At the hybrid DFT (HSE06) level, AlB4N5 (space group I-4) (+1.5% uniaxial strain along [001]) shows a volume of 6.7 Å3/atom.
According to DFT (r2SCAN), Co3Ni8 (space group C2/m, #12) (remark: doubtful: it includes the strain energy of another functional's geometry) has a formation enthalpy of -0.01 eV atom⁻¹.
According to DFT (PBEsol), Bi2MnAlO6 (space group P4/mmm) has a volume of 10.9 Å3/atom.
According to PET-OMAD-S (machine-learned potential), GeHgTe4Zn2 (space group C2/m, #12) (remark: without LO-TO splitting) has a top zone-centre optical mode of 150 cm-1.
According to hybrid DFT (HSE06), Al5As2PSb2 (space group I-4m2, #119) (on the lattice of Ga5PAs2Sb2) has a calculated bandgap energy of 1.52 eV.
According to GAM, PbSe6Sr5 (space group P-31m, #162) (remark: doubtful) has a CBM effective mass of 0.88 m_e.
According to TASK, GaMnRh2 (space group I4/mmm, #139) (on the lattice of VRh2Ga) has a calculated bandgap energy of 0.00 eV.
At the SevenNet-0 (machine-learned potential) level, BaCuF2O2Sr (space group Cmcm, #63) (remark: without LO-TO splitting) shows a top zone-centre optical mode of 386 cm-1.
According to MS-PBEl, Bi2O6Ra (space group P-31m, #162) has a CBM effective mass of 0.42 m_e.
According to DFT (LDA), AgO6V2 (space group P-1, #2) has a largest single-site spin moment (m_max) of 0.330 Bohr magnetons.
According to DFT (r2SCAN), caesium manganese bromide (space group Pm-3m, #221) (on the lattice of CsMnCl3) has a CBM effective mass of 0.77 m_e.
According to DFT (LDA), F6NiTa (space group P4/mmm, #123) (P4/mmm order with 33% unlike pairs) has a density of states within about 0.4 eV of the Fermi energy of 0.755 states/eV per atom, a spin polarization near E_F of -49.20 % and a largest single-site spin moment (m_max) of 1.465 Bohr magnetons.
According to PET-OMat-S (machine-learned potential), MnAg3 (space group P4/mmm) (+1.2% shear strain between [110] and [001]) has a total energy per atom referenced to zero strain of 0.331 meV per atom and a shearing stress (τ) of 0.505 GPa.
According to PBEsol+DMFT, CrHf2N4Zr (space group Pmmm, #47) has a max. long-lived d moment (PM state) of 2.753 Bohr magnetons and a largest instantaneous d-shell moment m_inst of 3.051 Bohr magnetons.
At the rev-vdW-DF2 level, Mo3ReSe4Te4 (space group Pm, #6) shows a formation enthalpy of -0.32 eV atom⁻¹.
According to DFT (PBEsol), CrNi3 (space group Pmmm, #47) (remark: doubtful) has a net spin moment of 0.10 μ_B/atom.
At the rev-vdW-DF2 level, Ge5Te6 (space group R-3m, #166) shows a formation enthalpy of -0.08 eV atom⁻¹.
At the SevenNet-0 (machine-learned potential) level, dipotassium cyanamide (space group I4/mmm, #139) shows a single-crystal elastic constant C11 of 20.93 GPa, a single-crystal elastic constant C12 of 28.99 GPa, a single-crystal elastic constant C13 of 14.16 GPa, a single-crystal elastic constant C33 of 21.31 GPa and a single-crystal elastic constant C44 of -2.17 GPa.
At the DFT (LDA) level, O1-nickel(IV) oxide (space group P-3m1, #164) (-1.5% uniaxial strain along [0001]) shows a calculated bandgap energy of 0.82 eV.
At the DFT (PBEsol) level, Ni4Pt (space group Immm, #71) shows a formation enthalpy of -0.02 eV atom⁻¹.
According to HSE06+D3(BJ), stannic sulfide (space group R-3m, #166) (+1.5% biaxial strain in the (10-10) plane, other dimensions held) has a calculated minimum direct band gap of 2.528 eV. Experimentally, unstrained SnS2 (P-3m1) has a smallest direct gap of 2.88 eV (optical measurement).
According to DFT (r2SCAN), cobalt monosilicide (space group P213, #198) (on the lattice of VSi) has a bulk modulus B of 9 GPa. In experiments on unstrained CoSi (P213), the bulk modulus is 207 GPa.
According to DFT (r2SCAN), Hf3N4Zr2 (space group C2/m, #12) (+2.4% biaxial strain in the (001) plane) has a unit cell dimension a of 10.85 angstrom, a b-axis lattice constant of 3.275 angstrom, a cell length c of 7.881 angstrom, a crystal density of 10.64 g/cm3, an average nearest-neighbor distance ⟨d_NN⟩ of 2.224 angstrom and a smallest first-neighbour distance of nitrogen of 2.191 angstrom.
According to DFT (PBEsol), CdPb2SnTe4 (space group R-3m, #166) (remark: without LO-TO splitting) has a top zone-centre optical mode of 129 cm-1.